First-principles data

Calculations on FeTa2O6 (P4_2/mnm, #136) (spins alternating (001) planes) with mBJ yield a calculated minimum direct band gap of 2.209 eV. With HSE06@PBE, we obtain for MgZn3O4 (Amm2, #38) (-3.6% uniaxial strain along [010]) a calculated minimum direct band gap of 2.945 eV. Measurements on Mg0.25Zn0.75O (alloy, wurtzite, P63mc) find a band gap of 3.8 eV (film, 300 K, optical absorption). With PBE+D3, we obtain for CuInBr4 (C2/m, #12) (at 1.5 GPa) a calculated minimum direct band gap of 0.290 eV. With r2SCAN0, we obtain for MgZnSe2 (R3m, #160) a calculated minimum direct band gap of 3.967 eV. With PBE0@PBE, we obtain for Hf2ZrS6 (R-3, #148) (+0.75% biaxial strain in the (0001) plane) a calculated minimum direct band gap of 3.162 eV. Calculations on Li2BiNbO6 (R-3, #148) (at 8 GPa) with HSE06@PBE yield a calculated minimum direct band gap of 3.375 eV. With HSEsol, we obtain for cubic CdIn2S4 a calculated minimum direct band gap of 2.334 eV. Experimentally, it has a smallest direct gap of 2.62 eV (300 K, absorption). Calculations on Cd3Se2Te (Imm2) with HSE06@PBE yield a calculated minimum direct band gap of 1.110 eV. Calculations on HgAsNI2 (Amm2, #38) (at 1.5 GPa) with HSE06@PBE yield a calculated minimum direct band gap of 2.058 eV. Calculations on Cd6Se5Te (R3, #146) (+3% uniaxial strain along [0001]) with PBE0@PBE yield a calculated minimum direct band gap of 1.978 eV. Calculations on MgCdTe2 (Pmn21) (on the lattice of MgZnTe2) with vdW-DF yield a calculated minimum direct band gap of 1.943 eV. Calculations on HfZr2O6 (Immm, #71) with r²SCAN yield a calculated minimum direct band gap of 4.244 eV. Calculations on β-quartz SiO2 (+0.8% biaxial strain in the (10-10) plane) with GLLB-SC yield a calculated minimum direct band gap of 9.664 eV. When unstrained SiO2 (P42/mnm) is measured, the optical gap is 8.75 eV (single crystal, 290 K, optical absorption threshold). With LDA, we obtain for LaBiAl2O6 (P4_2/mcm, #132) (-2% biaxial strain in the (001) plane) a calculated minimum direct band gap of 2.751 eV. Calculations on SnSi4C5 (P3m1, #156) with r²SCAN yield a calculated minimum direct band gap of 2.611 eV. With HSE06@PBE, we obtain for AlGaAs2 (P-4m2, #115) (+1.6% biaxial strain in the (001) plane) a calculated minimum direct band gap of 1.623 eV.